{"formula": "Li3TaS3Te", "sg": "R3m", "xc": "DFT (r2SCAN)", "calculated E_gap [eV]": 2.9}
{"formula": "cesium sodium scandium chloride (CsNa₂ScCl₆)", "sg": "R3", "xc": "hybrid DFT (HSE06)", "calculated E_gap [eV]": 5.7}
{"formula": "titanium molybdenum aluminum carbide (Ti₆MoAlC₄)", "sg": "P-6m2", "xc": "SOGGA", "calculated E_gap [eV]": 0.0}
{"formula": "baddeleyite (O₂Zr)", "case": "under an applied pressure of 10 GPa", "xc": "hybrid DFT (HSE06)", "calculated E_gap [eV]": 5.8, "experiment": "O2Zr (P21/c) at ambient pressure: band gap 5.5 eV"}
{"formula": "strontium titanium oxide (SrTiO₃)", "sg": "P2₁/m", "case": "+3% uniaxial deformation along [001]", "xc": "hybrid DFT (HSE06)", "calculated E_gap [eV]": 5.7, "experiment": "unstrained SrTiO3 (perovskite): band gap 3.2 eV (approximate value)"}
{"formula": "Au-Li compound Au₄Li", "sg": "I4/mmm", "case": "in the Au₄Cu lattice", "xc": "hybrid DFT (HSE06)", "calculated E_gap [eV]": 0.0}
{"formula": "strontium palladium silicide (SrPdSi₃)", "sg": "I4mm", "xc": "mBEEF", "calculated E_gap [eV]": 0.0}
{"formula": "Ir-Au compound IrAu₃", "sg": "Pm-3m", "case": "in the IrPd₃ lattice", "xc": "WC", "calculated E_gap [eV]": 0.0}
{"formula": "lanthanum molybdenum oxide (La₆MoO₁₂)", "sg": "R-3", "xc": "DFT-PBEsol", "calculated E_gap [eV]": 2.5}
{"formula": "CNTaTi₃", "sg": "Cm", "xc": "DFT (LDA)", "calculated E_gap [eV]": 0.0}
{"formula": "tetragonal Pt₂Si", "case": "+1.8% [110]/[001] shear strain", "xc": "HISS", "calculated E_gap [eV]": 0.0}
{"formula": "zirconium niobium nitride (Zr₃NbN₂)", "sg": "Amm2", "xc": "DFT (r2SCAN)", "calculated E_gap [eV]": 0.0}
{"formula": "Cu3Rh2Pt", "sg": "P3m1", "xc": "DFT (LDA)", "calculated E_gap [eV]": 0.0}
{"formula": "Zr-Pt-Zn compound ZrPtZn₂", "sg": "F-43m", "xc": "hybrid DFT (HSE06)", "calculated E_gap [eV]": 0.0}
{"formula": "Ge5SSe2Te2", "sg": "R3m", "xc": "hybrid DFT (HSE06)", "calculated E_gap [eV]": 0.4}
{"formula": "Li2O", "sg": "Pnma", "case": "+2.4% biaxial strain in the (001) plane", "xc": "PBE0", "calculated E_gap [eV]": 8.0, "experiment": "unstrained Li2O (Fm-3m): band gap 8.0 eV"}
{"formula": "Cl₃Li₇O₂", "sg": "I4/mmm", "case": "under an applied pressure of 6 GPa", "xc": "DD-RSH-CAM", "calculated E_gap [eV]": 9.0}
{"formula": "SrLa2S2F4", "sg": "I4/mmm", "case": "-1% biaxial strain in the (001) plane", "xc": "DFT-PBEsol", "calculated E_gap [eV]": 1.6}
{"formula": "YAuS2", "sg": "C2/m", "case": "on the lattice of YAuSe2", "xc": "GW (G₀W₀@PBEsol)", "calculated E_gap [eV]": 2.9}
{"formula": "BrCsF₂", "sg": "Pnnm", "case": "+0.5% biaxial strain parallel to (010)", "xc": "DD-r²SCANH", "calculated E_gap [eV]": 8.0}
{"formula": "AgCuO₄S", "sg": "I-4", "xc": "DFT (r2SCAN)", "calculated E_gap [eV]": 0.5}
{"formula": "cesium rubidium calcium iodide (CsRbCaI₄)", "sg": "I4mm", "xc": "hybrid DFT (HSE06)", "calculated E_gap [eV]": 4.6}
{"formula": "MoWTe4", "sg": "Pmm2", "xc": "SCAN", "calculated E_gap [eV]": 1.1}
{"formula": "scheelite-type GeO₄Zr", "xc": "optB88-vdW", "calculated E_gap [eV]": 3.5}
{"formula": "C₂LaNY₂", "sg": "P-3m1", "case": "-2% biaxial strain parallel to (0001)", "xc": "DFT (r2SCAN)", "calculated E_gap [eV]": 0.0}
{"formula": "Co-Al compound CoAl₅", "sg": "P4/mmm", "xc": "hybrid DFT (HSE06)", "calculated E_gap [eV]": 0.0}
{"formula": "O₄SiTi", "sg": "I4₁/a", "xc": "hybrid DFT (HSE06)", "calculated E_gap [eV]": 4.2}
{"formula": "Cs2AuSb", "sg": "Cmcm", "xc": "DD-r²SCANH+SOC", "calculated E_gap [eV]": 2.0}
{"formula": "rubidium potassium niobium oxide (RbK₂Nb₃O₉)", "sg": "P3m1", "xc": "DFT-PBEsol", "calculated E_gap [eV]": 2.2}
{"formula": "OSrTeZn", "sg": "P6₃mc", "xc": "GW (G₀W₀@r²SCAN)", "calculated E_gap [eV]": 3.3}
{"formula": "KAlO2", "sg": "C2", "xc": "hybrid DFT (HSE06)", "calculated E_gap [eV]": 5.0}
{"formula": "Bi3S3Te2", "sg": "I4/mmm", "xc": "HSE06+D3(BJ)", "calculated E_gap [eV]": 0.0}